First-principles data

compound	symmetry	system	functional	remark	result	expt.
V14SiCH3Se28	P3	-	r2SCAN+rVV10	the magnetic order is undecided	net magnetization 0.37 μB per atom	-
HfTi2O6	Pbcn	-	DFT-HSE06	-	net magnetization 0.00 μB per atom	-
HfGe	Pnma, No. 62	-	DFT-r2SCAN	-	bulk modulus B0 136 GPa	-
NaBiTiO4	Pca21, No. 29	-	r2SCAN+rVV10	-	CBM effective mass 1.36 m0	-
Ta2Re	I4/mmm, No. 139	-	DFT-r2SCAN	-	shear modulus G 134 GPa; modulus of elasticity in tension 344 GPa	-
TaVO5	C2/c, No. 15	-	r2SCAN+U+rVV10	-	theoretical density 5.39 g/cm³; E_hull (compound itself excluded from the hull) 16 meV/atom	-
Ti17Ta3PtAu11C16	P3m1, No. 156	(0001) face	the study of adsorption in BEEF-vdW (on RPBE's structures)	-	Bayesian error estimate σ for the adsorption energy of hydrogen (BEEF-vdW) 0.14 eV; BEEF-vdW ensemble standard deviation of the OH adsorption energy 0.19 eV; standard deviation of E_ads(H) − E_ads(OH) over the BEEF-vdW ensemble 0.21 eV	-
NiTi2S4	C2/m, No. 12	-	DFT-r2SCAN	-	atomic volume 16.3 Å^3/atom	-
β-magnesium molybdate	-	H_i	the study of a defect (r2SCAN, against HSE06's band edges)	-	energy of formation of the defect with the Fermi energy at the gap centre, in the growth limit that favours it 0.43 eV	-
ordered TaCo2Ga0.75Al0.25	I4/mmm, No. 139	-	r2SCAN, from the Fermi surface	-	mean free-carrier plasma frequency ωpl 3.03 eV	-
MgRuSi	Fdd2, No. 43	-	DFT-r2SCAN	-	atomic volume 13.9 Å^3/atom	-
HfNi7	Fm-3m	-	DFT-r2SCAN	-	atomic volume 11.6 Å^3/atom	-
lead dioxide	Pnma, No. 62	-	DFT-r2SCAN	-	bulk modulus B0 111 GPa	bulk modulus 225 GPa (PbCl2 type)
Cd2Zn2PSeSBr	Pc, No. 7	-	DFT-r2SCAN	-	heat of formation -0.68 eV/atom	-
Th3MnSi5	Imma, No. 74	-	DFT-r2SCAN	-	site magnetic moment (max.) 2.92 μB; saturation magnetization 0.00 T; absolute DOS spin polarization at EF 0.00 %; energy advantage of parallel spin alignment over the best alternative arrangement -24 meV per magnetic atom	-
MgBe6N4	P-3m1	-	DFT-r2SCAN	-	heat of formation -0.85 eV/atom	-
Ca2C3	C2/m	-	DFT-r2SCAN	-	r2SCAN electronic dielectric constant 6.95	-
Ag3BeAlSi4O12	Cc, No. 9	-	DFT-HSE06	-	atomic volume 17.3 Å^3/atom	-
LiZnGa3As4	I222	-	HSEsol	-	computed band gap Eg 1.23 eV	-
Ti2BC	P21/m, No. 11	-	DFT-r2SCAN	-	shear modulus G 162 GPa; modulus of elasticity in tension 385 GPa	-
NaNdSe2	R-3m, No. 166	-	r2SCAN+rVV10	-	theoretical density 5.02 g/cm³; E_hull (compound itself excluded from the hull) -75 meV/atom	-
NbPtSn	F-43m, No. 216	-	DFT-r2SCAN	-	shear modulus G 45 GPa; modulus of elasticity in tension 124 GPa	-
Ru2O5	P42/mnm, No. 136	-	DFT-HSE06	-	computed band gap Eg 1.44 eV	-
SrHf6N4S4	P2/m, No. 10	-	DFT-r2SCAN	-	heat of formation -1.81 eV/atom	-
Ag2In8As7Te3	P1	(001) surface	RPBE	relaxed again to a volume 10% larger than its try's	H adsorption energy (RPBE) -0.24 eV; Cl adsorption energy (RPBE) -0.72 eV; RPBE adsorption energy of H relative to that of Cl 0.48 eV	-
YAu2Ga	Cmcm, No. 63	-	revTPSS	-	atomic volume 19.1 Å^3/atom	-
ordered SiSe1.5S0.5	I212121, No. 24	(101) face	band alignment in G0W0 (on r2SCAN's bands)	about 0.4 eV less on a face of like energy	IP (G0W0, most stable surface) 7.43 eV; EA (G0W0) 4.56 eV	-
Ca4Sb6O19	I23	-	DFT-r2SCAN	-	atomic volume 13.6 Å^3/atom	-
dicobalt boride	Fddd, No. 70	-	DFT-r2SCAN	-	atomic volume 8.6 Å^3/atom	Co2B (I4/mcm): volume 8.85 Å³/atom (diffraction)
Ba16Al8SnSb7S39Cl	Cm, No. 8	-	HSEsol	-	atomic volume 26.3 Å^3/atom	-
BaPbTeIF	P4/nmm, No. 129	-	optB86b-vdW	-	net magnetization 0.00 μB per atom	-
ZrTiWN4	P2/m	-	DFT-r2SCAN	-	computed band gap Eg 0.00 eV	-